First-principles data

| crystal | space group | system | functional | result | experimental value |
|---|---|---|---|---|---|
| tetragonal InPS₄ | No. 82 | - | RPBE | mean electron effective mass 0.39 m_e | - |
| rhombohedral KNbO₃ | - | (0001)-plane biaxial strain: -2.25%, cell clamped out of plane | GW (G0W0@PBE) | calculated band gap 3.13 eV | - |
| WAlB MAB phase | - | - | PET-OMAD-S (machine-learned potential) | bulk modulus 221 GPa | - |
| trigonal SrSi₂ | No. 164 | - | r2SCAN | volume 23.5 Å³/atom | SrSi2 (P4332): volume 23.26 Å³/atom (diffraction) |